DFT results

Crystal, Symmetry, System, expt., Functional, Remark, Calculated min. direct gap [eV]
GaAlO3, "R32, no. 155", -, "GaAlO3 (alloy, R-3c): band gap 6.45 eV (film, XPS energy-loss onset)", r²SCAN, -, 5.058
Al2GeSiO7, Cm, -1.5% biaxial strain in the (001) plane, -, PBEsol, -, 3.684
Ga5AlP5As, "Cm, no. 8", P = 0.5 GPa, -, r2SCAN+rVV10, -, 1.212
ordered ScGa0.5Al0.5O3, "Cm, no. 8", -, -, PBE0, -, 6.058
PbZrO3, "P4mm, no. 99", (001)-plane biaxial strain: -0.75%, -, PBE, -, 2.761
Ga2TeSe, -, "sheet, +0.5% biaxial strain in its plane", -, PBEsol, -, 1.218
Ag3BO3, "R-3c, no. 167", -, -, HSEsol, -, 2.176
InGa3Al2N6, Cm, +0.75% biaxial strain in the (001) plane, -, PBE, -, 1.601
TlSe-type TlInTe2, -, "+2% (110) biaxial strain, out-of-plane dimension fixed", -, rev-vdW-DF2, -, 0.495
ordered ZnGa0.5Al1.5O4, "R-3m, no. 166", -, -, HSE06, -, 5.488
kesterite-type Cu2HgSnS4, -, -, "Cu2HgSnS4 (I-42m): band gap 0.83 eV (powder, UV/Vis/NIR diffuse reflectance)", HSEsol, -, 0.467
omeiite (OsAs2), "Pnnm, no. 58", "+1.5% (010) biaxial strain, out-of-plane dimension fixed", -, HSE06@PBE, -, 1.486
monoclinic ZnWO4, -, (100)-plane biaxial strain: -1%, -, PBE, -, 2.898
ordered Ba0.5Ca0.5HfO3, "P4mm, no. 99", -, -, HSE06, -, 5.356
Y5Al3O12, "P-1, no. 2", -, -, PBE0@PBE, -, 7.781
SnC, "P6_3mc, no. 186", -, -, PBEsol, -, 0.870
ordered MoS0.75Te1.25, "Cm, no. 8", uniaxial strain ε = -3.6% along [010], -, HSE03, -, 1.135
Al2O3, "C2/c, no. 15", -, "Al2O3 (α, R-3c): band gap 8.8 eV (300 K)", GLLB-SC, -, 8.382
Zr3Si3N8, "R3, no. 146", lattice fixed to that of Ge3Si3N8, -, HSE06@PBE, -, 2.967
LaYO3, "P-3m1, no. 164", (0001)-plane biaxial strain: -3%, -, PBE0@PBE, -, 6.679
ScInBi2O6, "R3, no. 146", "+6.75% shear, axes [0001] and [11-20]", -, HSE03, -, 4.143
GeZr2O6, "Immm, no. 71", -, -, LDA, -, 1.001
SnGe4Si7, "Cm, no. 8", -, -, LDA, doubtful: the gap is so narrow that the bands may be crossed or inverted, 0.304
ordered Si0.5Ge0.5, "R-3m, no. 166", -, -, HSE06, -, 1.061
beta-TaNO, "P2_1/c, no. 14", (010)-plane biaxial strain: +1.6%, "unstrained TaNO (P21/c): smallest direct gap 2.67 eV (powder, optical)", HSE06@PBE, -, 3.595
cubic PbHfO3, -, -, "PbHfO3 (perovskite, Pbam): band gap 3.4 eV (optical measurement)", HSE06@PBE, -, 3.526
Si2CO6, "C2, no. 5", uniaxial strain ε = +2.4% along [010], -, HSE06@PBE, -, 8.501
SnSrTi2O6, "P4mm, no. 99", -, -, PBEsol, -, 2.122
ordered Hf0.5Zr0.5O2, "P2_1, no. 4", -, -, r2SCAN+rVV10, -, 4.298
3C-SiC, "F-43m, no. 216", -, "smallest direct gap 6.0 eV (3C, 298 K)", PBE+D3(BJ), -, 4.560
Ga2AlAs3, "Imm2, no. 44", -, -, HSE06@PBE, -, 1.386
ordered SnS0.25Se0.5Te0.25, "Pm, no. 6", -, -, rev-vdW-DF2, -, 0.796